DFT results

With DFT-PBEsol, we obtain for Be5Pt in F-43m (biaxial ε∥ = -2.4%, (001) plane) a volume of 8.4 Å³ per atom.
With PET-OMat-S (machine-learned potential), we obtain for KLiPdCl6 in P312 (-2.4% biaxial strain in the (11-20) plane) a volume of 27.1 Å³ per atom.
Calculations on Ba2HgGe in Fm-3m with PET-OMAD-S (machine-learned potential) yield a volume of 32.8 Å³ per atom.
Calculations on TiSiC2 in P3m1 (-2% strain applied along the [0001] axis) with DFT (r2SCAN) yield a volume of 11.6 Å³ per atom.
With r2SCAN+SOC, we obtain for CaYPt2 in P4/mmm a volume of 21.1 Å³ per atom.
Calculations on Tl2ZrBr6 in C2/m with DFT (r2SCAN) yield a volume of 33.4 Å³ per atom.
With DFT (LDA), we obtain for HfSe2Br2 in P-1 a volume of 25.4 Å³ per atom.
With DFT (LDA), we obtain for CsRbCdCa2O4 in Cm a volume of 18.8 Å³ per atom.
With DFT (r2SCAN), we obtain for NaBC in P63/mmc a volume of 9.5 Å³ per atom.
With DFT-PBEsol, we obtain for Cu2MnSiSe2Te2 in Fmm2 a volume of 23.5 Å³ per atom.
Calculations on AgCuGa2Te2S2 in C2 with PET-MAD-S 1.6+D3(BJ) (machine-learned potential) yield a volume of 23.6 Å³ per atom.
With DFT (r2SCAN), we obtain for Ca6Se3TeS2 in C2/m a volume of 26.2 Å³ per atom.
Calculations on RbTaSBr4 in C2 with optB88-vdW yield a volume of 30.8 Å³ per atom.
With MACE-MPA-0+D3(BJ) (machine-learned potential), we obtain for Bi4Se3 in R-3m a volume of 30.2 Å³ per atom.
Calculations on SrPbHf2O6 in Imm2 with DFT-PBEsol yield a volume of 13.6 Å³ per atom.
Calculations on CaAg3Ga2 in Cmmm with r2SCAN-L yield a volume of 19.8 Å³ per atom.
Calculations on CrB-type ZrSi with PET-MAD-S 1.6 (machine-learned potential) yield a volume of 17.7 Å³ per atom. Measurements on ZrSi (Cmcm) find a volume of 17.49 Å³/atom (diffraction).
Calculations on Hf2Nb3Pt in R-3m with MS-B86bl yield a volume of 18.8 Å³ per atom.
With rev-vdW-DF2, we obtain for ZrS2 in P63mc (-1.5% biaxial strain in the (0001) plane) a volume of 22.3 Å³ per atom.
Calculations on ordered ZnS0.2Te0.8 in Imm2 with DFT-PBEsol yield a volume of 26.0 Å³ per atom.
With hybrid DFT (HSE06), we obtain for Sc4Au6CuAg in I4mm a volume of 18.1 Å³ per atom.
With DFT-PBEsol, we obtain for ZnN6 in C2 a volume of 14.1 Å³ per atom.
Calculations on Mg2LaZn2 in I4/mmm (biaxial ε∥ = -3%, (110) plane) with DFT (LDA) yield a volume of 20.8 Å³ per atom.
With DFT-PBEsol, we obtain for Ba3SnS4O in R3m a volume of 29.4 Å³ per atom.